Li2InBS4 (#82) / PET-OMAD-S (machine-learned potential) (remark: without LO-TO splitting) / top optical phonon 626 cm⁻¹
AgZnSbO4 (I-4) / SevenNet-0 (machine-learned potential) (remark: without LO-TO splitting) / top optical phonon 698 cm⁻¹
In2Ga2NSb3 (#166) / SevenNet-0 (machine-learned potential) (remark: without LO-TO splitting) / top optical phonon 134 cm⁻¹
RhPt5 (Cmmm) / DFT-HSE06 (remark: without LO-TO splitting) / top optical phonon 202 cm⁻¹
AlB2-type WB2 (P6/mmm) / PET-OMat-S (machine-learned potential) (remark: without LO-TO splitting) / top optical phonon 814 cm⁻¹
WMn2InB4 (#47) / DFT-PBEsol (remark: without LO-TO splitting) / top optical phonon 881 cm⁻¹
Mg2YbWO6 (#146) / SevenNet-0 (machine-learned potential) (remark: without LO-TO splitting) / top optical phonon 792 cm⁻¹
MgLuCu2 (#225) / PET-OMat-S (machine-learned potential) (remark: without LO-TO splitting) / top optical phonon 232 cm⁻¹
Pt2Ni2GeSi (#99) / DFT-r2SCAN (remark: without LO-TO splitting) / top optical phonon 433 cm⁻¹
SrSnF6 (#148) / PET-MAD-S 1.6 (machine-learned potential) (remark: doubtful: it relaxed to a cell whose proportions differ from the given one's by over 8%; without LO-TO splitting) / top optical phonon 601 cm⁻¹
GdSH (#187) / DFT-r2SCAN (remark: without LO-TO splitting) / top optical phonon 1183 cm⁻¹
RbInS2 (R-3m) / DFT-PBEsol (remark: without LO-TO splitting) / top optical phonon 279 cm⁻¹
Cs2PdO2 (Immm) / DFT-PBEsol (remark: without LO-TO splitting) / top optical phonon 483 cm⁻¹
Li4Zn3 (#191) / DFT-PBEsol (remark: without LO-TO splitting) / top optical phonon 485 cm⁻¹
Na3Ag3Bi2 (#166) / DFT-PBEsol (remark: without LO-TO splitting) / top optical phonon 201 cm⁻¹
CsRhS2 (#160) / MACE-MPA-0 (machine-learned potential) (remark: without LO-TO splitting) / top optical phonon 313 cm⁻¹
HfPdCdAl (#216) / DFT-PBEsol (remark: without LO-TO splitting) / top optical phonon 217 cm⁻¹
SrCaSn2O6 (#123) / DFT-PBEsol (remark: without LO-TO splitting) / top optical phonon 810 cm⁻¹
CsRbNiH4 (#119) / DFT-PBEsol (remark: without LO-TO splitting) / top optical phonon 1845 cm⁻¹
Al2PAs (#31) / MACE-MPA-0 (machine-learned potential) (remark: without LO-TO splitting) / top optical phonon 413 cm⁻¹
CuAu-ordered InGaP2 / DFT-PBEsol (remark: without LO-TO splitting) / top optical phonon 337 cm⁻¹ [experiment: InGaP2 (alloy, F-43m): highest zone-centre phonon = 372 cm⁻¹ (infrared transmission)]
WPd2Au (#166) / DFT-HSE06 (remark: without LO-TO splitting) / top optical phonon 199 cm⁻¹
AgSnGe2Te4 (#10) / PET-OMat-S (machine-learned potential) (remark: without LO-TO splitting) / top optical phonon 144 cm⁻¹
alpha-NbO2, at 6 GPa / DFT-r2SCAN (remark: without LO-TO splitting) / top optical phonon 802 cm⁻¹
Hf2CoGe (#11) / SevenNet-0 (machine-learned potential) (remark: doubtful: it relaxed to a cell whose proportions differ from the given one's by over 8%; without LO-TO splitting) / top optical phonon 226 cm⁻¹
KLiSn4I10 (#97) / MACE-MPA-0 (machine-learned potential) (remark: without LO-TO splitting) / top optical phonon 140 cm⁻¹
B2 HfRu, +1.5% uniaxial strain along [111] / DFT-r2SCAN (remark: without LO-TO splitting) / top optical phonon 171 cm⁻¹
V2Al (#63) / DFT-r2SCAN (remark: without LO-TO splitting) / top optical phonon 392 cm⁻¹
Co2Zn2CdSn (#38) / MACE-MPA-0 (machine-learned potential) (remark: without LO-TO splitting) / top optical phonon 242 cm⁻¹
RbCrTe2O8 (P-3) / PET-OMat-S (machine-learned potential) (remark: without LO-TO splitting) / top optical phonon 824 cm⁻¹
K2SrSb2O7 (#139) / MACE-MPA-0 (machine-learned potential) (remark: without LO-TO splitting) / top optical phonon 694 cm⁻¹
KNaAl2Ge2 (#99), at 2 GPa / DFT-r2SCAN (remark: without LO-TO splitting) / top optical phonon 349 cm⁻¹